crystal  space group  system  expt.  method  remark  result
L12 NbIr3  -  -  volume 14.72 Å³/atom (diffraction)  PET-MAD-S 1.6 (machine-learned potential)  -  mean atomic volume 15 Å³/atom
CuSc2O  R3m  -  -  r2SCAN  -  length of lattice vector a 3.167 Å; lattice constant c 20.11 Å; mass per unit volume 4.832 g/cm³; mean nearest-neighbour distance 2.366 Å; shortest bond length from Sc to its first coordination sphere 2.225 Å; longest Sc–neighbour distance in the first coordination sphere 2.306 Å
hexagonal TiCuGe  P-62m  on the lattice of TiPdGe  -  HSE12+SOC  -  DOS within ~0.2 eV of EF 0.570 states/eV per atom
orthorhombic Si2CN4  Aea2  -0.5% biaxial strain in the (001) plane  -  GFN1-xTB (tight binding)  -  computed Eg 3.9 eV
monoclinic SrMgYWO6  Cm  -  -  PBEsol  -  computed Eg 0.0 eV
cubic Ba2As  Fm-3m  -  Ba2As (I4/mmm): volume 38.07 Å³/atom (diffraction)  r2SCAN  -  mean atomic volume 40 Å³/atom
Ga2Al2N3As  Cmm2  -  -  PBEsol  -  mean atomic volume 13 Å³/atom
tetragonal Cs2PtF4Cl2  I4/mmm  -2% uniaxial strain along [001]  -  r2SCAN+SOC  -  strain energy 0.587 meV/atom; uniaxial stress (tension positive) -0.427 GPa
hexagonal Ti3ZnGa3Ge2  P-62m  -  -  MACE-MPA-0 (machine-learned potential)  -  B0 117 GPa
cubic NbRhCu4  F-43m  at 3 GPa  -  r2SCAN  -  softest optical mode frequency at q = 0 (negative if unstable) 101.7 cm⁻¹
rhombohedral La2Al2S  R-3m  on the lattice of La2Al2Se  -  r2SCAN  -  electron-phonon resistivity at 300 K 66 micro-ohm cm
trigonal Cd3ZnS3Te  P3m1  -  -  LDA  -  B0 60 GPa
C15 TiCo2  Fd-3m  +3% biaxial strain in the (110) plane  -  MEAM (force field)  -  strain energy 21.63 meV/atom; direction-averaged in-plane stress σip (positive for tension) 9.251 GPa
tetragonal TaIr2Ga  I4/mmm  -  -  PBEsol  without LO-TO splitting  highest Γ-point phonon frequency 206 cm⁻¹
rhombohedral Na4HgP2  R-3m  -  volume 26.32 Å³/atom (diffraction)  PET-OMAD-S (machine-learned potential)  -  mean atomic volume 26 Å³/atom
orthorhombic Ca6Cu2AuBi3  Immm  -  -  PBEsol  -  mean atomic volume 26 Å³/atom
hcp Cd  -  at 3 GPa  Cd (hcp, P63/mmc) at ambient pressure: resistivity 7.7 μΩ cm (293 K)  r2SCAN  -  electron-phonon resistivity at 300 K 9 micro-ohm cm
HfSnS3Te  P3m1  on the lattice of TiSnS3Te  -  r2SCAN+D3(BJ)  without LO-TO splitting  highest Γ-point phonon frequency 346 cm⁻¹
HgPb2I4  C2/m  -  -  r2SCAN  -  mean atomic volume 51 Å³/atom
Ba2V3O9  P21  -0.5% biaxial strain in the (001) plane  -  HSE06  -  highest spin moment of any atom 0.780 Bohr magnetons; strain energy 0.270 meV/atom; direction-averaged in-plane stress σip (positive for tension) -0.570 GPa
triclinic NO2  P-1  at 4 GPa  -  LDA  -  softest optical mode frequency at q = 0 (negative if unstable) 129.4 cm⁻¹
tetragonal MgAgCu  P4/nmm  -  -  r2SCAN  -  ρ × λ parallel to the c axis 10.70 10⁻¹⁶ Ω m²
monoclinic LaLu3N2Se2F2  Cm  -0.5% biaxial strain in the (010) plane  -  DD-r2SCANH+SOC  -  computed lowest direct band-gap energy E_dir 3.314 eV
tetragonal SrCuPF  P4/nmm  -  -  MS-PBEl  -  ΔHf -1.7 eV/atom
cubic TiCr2  Fd-3m  -  -  HSE06  -  ΔHf 0.6 eV/atom
hexagonal Ti3FeIrGa3  P-6  -  -  HSE06  -  mean atomic volume 15 Å³/atom
orthorhombic MgZrCo  Cmcm  at 3 GPa  -  r2SCAN+rVV10  -  DOS within ~0.2 eV of EF 0.624 states/eV per atom
hexagonal Li3Ru  P6_3/mmc  -  -  HSE06  doubtful  mean atomic volume 14 Å³/atom
rhombohedral SrIn2P2  R-3m  -  -  r2SCAN+SOC  -  electron band mass 0.10 m₀
tetragonal AgLiHgSiS4  I-4  -  -  Hartree-Fock+SOC  -  B0 45 GPa
tetragonal Hf2Ge2SeS  P4mm  -  -  r2SCAN  -  mass per unit volume 9.367 g/cm³; mean nearest-neighbour distance 2.696 Å; average distance from Se to its 5 nearest neighbors 2.775 Å; average distance from S to its 5 nearest neighbors 2.770 Å
orthorhombic Zn3STe2  Imm2  -  -  r2SCAN  -  mean atomic volume 25 Å³/atom